Computed values

With r2SCAN+rVV10, we obtain for triclinic TaW₂MoS₈ (P1) (remark: doubtful: it includes the strain energy of another functional's geometry) an enthalpy of formation of -1.06 eV atom⁻¹.
With GGA-PBE, we obtain for the (101) surface of TiV4Si3 (I4/mcm) (6.3 Å film) a mean nearest-neighbour distance of 2.468 angstrom, a separation of the film's two opposite outermost atomic planes of 5.057 angstrom and a smallest interatomic separation of 2.427 angstrom.
Calculations on W substituting for Mo (site 3 of 4) in Ta2NbMo4 (Fmm2) (12.5% W) with GGA-PBE yield an a-axis lattice constant of 3.211 angstrom, a b-axis length of 4.609 angstrom, a c-axis length of 31.72 angstrom, a mean dopant–neighbour distance over the 14 closest atoms of 2.965 angstrom and a relative change in volume per atom of 0.100 %.
With LDA, we obtain for a sheet of ScSbSe2Te (R3m) (1 layer) (remark: doubtful: it includes the strain energy of another functional's geometry) an enthalpy of formation of -0.75 eV atom⁻¹.
Calculations on tetragonal HfV₂H₄ (I4₁/a) with r²SCAN yield an average volume per atom of 8.1 A^3/atom.
With LDA, we obtain for the α-cristobalite SiO₂ (001) surface (8.6 Å thick film) a surface formation energy of 2.29 J/m^2. Experiment gives SiO2 (amorphous) a mean surface energy of 0.27 J/m² (surface enthalpy).
With r²SCAN, we obtain for the (110) surface of Zr2CN (P4/mmm) (13.8 Å film) a surface formation energy of 1.60 J/m^2.
With GGA-PBE, we obtain for the wurtzite InAs (101̄0) surface (P6₃mc) (14.9 Å thick film) (remark: doubtful: it includes the strain energy of another functional's geometry) a surface formation energy of 0.38 J/m^2. Experiment gives InAs (F-43m) a surface energy of 0.43 J/m² (single crystal, (110) face, indentation).
Calculations on TiPtSe3Te (Cm) with optB86b-vdW yield a DOS within ~0.2 eV of EF of 0.284 states/eV per atom.
Calculations on LaCu2 (P6/mmm) with GGA-PBEsol yield an a-axis lattice constant of 4.273 angstrom, a c-axis length of 3.745 angstrom, a crystallographic density Dx of 7.459 g/cm3, a mean nearest-neighbour distance of 2.677 angstrom and a smallest interatomic separation of 2.467 angstrom. Experiment gives it a = 4.345, c = 3.819 Å (diffraction).
Calculations on NbP (I41md) with GGA-PBEsol (remark: doubtful: it includes the strain energy of another functional's geometry) yield an enthalpy of formation of -1.11 eV atom⁻¹.
Calculations on Sc_Hf in trigonal HfZrSe₄ (P3̄m1) (+1.5% biaxial strain in the (0001) plane, 1/4 doping) with rev-vdW-DF2 yield an a-axis lattice constant of 3.784 angstrom, a c-axis length of 12.12 angstrom, a mean dopant–neighbour distance over the 6 closest atoms of 2.699 angstrom and a relative change in volume per atom of -1.006 %.
Calculations on rhombohedral PbCdSe₂ (R3̄m) with GGA-PBEsol yield a single-crystal elastic constant C44 of 30.37 GPa, a Poisson's ratio from the Hill-averaged bulk and shear moduli of 0.326, a polycrystalline longitudinal elastic wave velocity vl of 3.491 km/s, a transverse acoustic velocity vT in polycrystalline form of 1.774 km/s and an elastic-constant Debye temperature TD of 202.2 K.
Calculations on monoclinic Bi₂S₂Se (P2/m) with MACE-MPA-0+D3(BJ) (machine-learned potential) yield an average volume per atom of 26.5 A^3/atom.
Calculations on a free-standing 2D crystal of monoclinic Hf₃TiS₈ (P2/m) (1L nanosheet) with LDA (remark: doubtful: it includes the strain energy of another functional's geometry) yield an enthalpy of formation of -1.67 eV atom⁻¹.
Calculations on V_Cl× in hexagonal Tl₃ClBr₂ (P6̄m2) (-2.4% biaxial strain in the (0001) plane of the ordered structure, 24-atom supercell) with GGA-PBE yield a mean radial displacement of the defect's first coordination shell (positive outward) of -0.079 angstrom and a largest displacement of a host atom of 0.151 angstrom.
With r²SCAN, we obtain for orthorhombic MgAl₃ (Cmmm) (remark: doubtful: the k-mesh, or the interpolation on it, may be too coarse) a DOS within ~0.4 eV of EF of 0.325 states/eV per atom.
Calculations on the tetragonal Sc₂GaN₃ (110) surface (I4/mmm) (8.8 Å thick film) with PET-OMAD-S (machine-learned potential) yield a surface formation energy of 1.09 J/m^2.
With HSE06@PBE, we obtain for In3GaTeSe3 (P3m1) a computed largest energy gap near the Fermi level of 0.933 eV and a computed energy separation between the highest filled and lowest empty states of 0.933 eV.
Calculations on Oᵢ× in layered LiCoO₂ (in-plane strain: +2% biaxial, plane: (0001), cell size: 28 atoms, μi = μi(pure element)) with r²SCAN (remark: doubtful: it includes the strain energy of another functional's geometry) yield a formation energy E_f of 1.45 eV.
Calculations on V_C× in rhombohedral Hf₂CN (R3̄m) (supercell size: 28 atoms, reference: pure elements) with PET-OMat-S (machine-learned potential) yield a formation energy E_f of 2.19 eV.
Calculations on the (001) surface of AuTeI (P21/c) (14.3 Å film) with HSE06@PBE yield a computed minimum vertical band gap of 1.653 eV. Experiment gives bulk AuTeI (P21/c) an optical gap of 0.9 eV (approximate value, spectral reflectance).
With r2SCAN+rVV10, we obtain for trigonal HfNbS₄ (P3̄m1) a DOS within ~0.4 eV of EF of 0.334 states/eV per atom.
With MACE-MPA-0+D3(BJ) (machine-learned potential), we obtain for a sheet of SnGeS2Se2 (Pm) (1 layer) a cleavage energy Ecl of 0.40 J/m^2.
Calculations on V_In× (next to 1 As and 3 P) in trigonal In₂PAs (P3m1) (36 atoms per supercell) with PBE+D3(BJ) (remark: doubtful: the moment doesn't fit the electron count, so bands are partly filled on this k-mesh) yield a cell spin magnetic moment of 1.276 μ_B and a highest spin moment of any atom of 0.177 μ_B.
With GGA-PBE, we obtain for the dhcp Al (0001) surface (P6₃/mmc) (7.1 Å thick film) a work function of 3.85 eV. Experiment gives Al (Fm-3m) a work function of 4.25 eV (clean surface in vacuum).
Calculations on Cu substituting for Be in BeF2 (P6222) (1 in 9) with GGA-PBEsol yield a computed largest energy gap near the Fermi level of 4.600 eV and a computed energy separation between the highest filled and lowest empty states of 1.337 eV.
Calculations on cubic SrIr₂ (Fd3̄m) with LAK yield a DOS within ~0.4 eV of EF of 0.876 states/eV per atom.
Calculations on the cubic PdSe₂ (010) surface (9.4 Å thick film) with GGA-PBE yield a DOS within ~0.2 eV of EF of 0.415 states/eV per atom.
With PBE+D3(BJ), we obtain for the antifluorite K₂O (110) surface (4.5 Å thick film) an electron affinity (EA) of 1.34 eV.
Calculations on monoclinic GaAl₅N₆ (Cm) with GGA-PBE yield an average volume per atom of 10.8 A^3/atom.
Calculations on tetragonal Zn₂SiGeP₄ (I4̄) with LDA yield an average volume per atom of 18.7 A^3/atom.